DFT results

According to DFT (PBEsol), Pb4GaVO8 (Cmmm, orthorhombic) (at p = 2 GPa) has an average volume per atom of 13.2 Å3/atom. At the DFT (PBEsol) level, CeNi (Cmcm) shows an average volume per atom of 19.1 Å3/atom. According to PBEsol+D3(BJ), CsLiGeF6 (P312, trigonal) has an average volume per atom of 16.3 Å3/atom. At the CHGNet 0.3.0 (machine-learned potential) level, NiPt (Pmma, orthorhombic) shows an average volume per atom of 13.3 Å3/atom. According to DFT (PBEsol), CdHfF6 (R-3, rhombohedral) has an average volume per atom of 18.6 Å3/atom. At the CHGNet 0.3.0+D3(BJ) (machine-learned potential) level, C6H6In2Cl2Se4 (P-1, triclinic) (at p = 1 GPa) shows an average volume per atom of 15.6 Å3/atom. At the LAK level, Pb3GeSe4 (I4/mmm, tetragonal) shows an average volume per atom of 29.7 Å3/atom. According to SevenNet-0 (machine-learned potential), Ti4Al3 (P6/mmm) (+1% uniaxial strain along [11-20]) has an average volume per atom of 16.7 Å3/atom. According to PET-OMat-S (machine-learned potential), YScTl2Se4 (P2/m) has an average volume per atom of 28.1 Å3/atom. According to DFT (PBEsol), Ba2SrS3 (P-3m1) has an average volume per atom of 30.0 Å3/atom. According to hybrid DFT (HSE06), MoP2 (Cmc21, orthorhombic) (+1.5% [100] uniaxial strain) has an average volume per atom of 14.5 Å3/atom. At the r2SCAN+rVV10 level, NbW4Cr5 (P4/mmm, tetragonal) shows an average volume per atom of 13.7 Å3/atom. According to optPBE-vdW, PbCdSn4S6 (P2/m) (at 2 GPa) has an average volume per atom of 24.3 Å3/atom. According to DFT (r2SCAN), NbIr2Cu3Al2 (P3m1, trigonal) has an average volume per atom of 14.7 Å3/atom. According to EAM (force field), CoCu2Al2 (I4/mmm, tetragonal) has an average volume per atom of 13.7 Å3/atom. At the PBEsol+D3(BJ) level, Pb3Be3S2Se4 (Cm) (+1.5% uniaxial strain along [010]) shows an average volume per atom of 23.2 Å3/atom. According to DFT (PBEsol), D022 TaPd3 (I4/mmm) (+0.8% uniaxial strain along [100]) has an average volume per atom of 15.0 Å3/atom. Experiment gives unstrained TaPd3 (I4/mmm) a volume of 15.01 Å³/atom (diffraction). According to PET-OMAD-S (machine-learned potential), InGa5BAs7 (R3m, rhombohedral) has an average volume per atom of 22.1 Å3/atom. At the PET-OMat-S (machine-learned potential) level, Y5S6 (C2/m, monoclinic) shows an average volume per atom of 22.9 Å3/atom. At the PBEsol+D3(BJ) level, PSeO (I4/mmm, tetragonal) shows an average volume per atom of 14.2 Å3/atom. According to DFT (r2SCAN), InGa6P3As4 (R3m) has an average volume per atom of 22.4 Å3/atom. At the DFT (r2SCAN) level, Ta3TiW2C3 (P3m1, trigonal) shows an average volume per atom of 13.2 Å3/atom. According to PET-MAD-S 1.6 (machine-learned potential), Ag2CdSiSe4 (I-42m, tetragonal) has an average volume per atom of 25.7 Å3/atom. At the PET-MAD-S 1.6 (machine-learned potential) level, Sn3Ge5Si6 (Cm, monoclinic) shows an average volume per atom of 23.8 Å3/atom.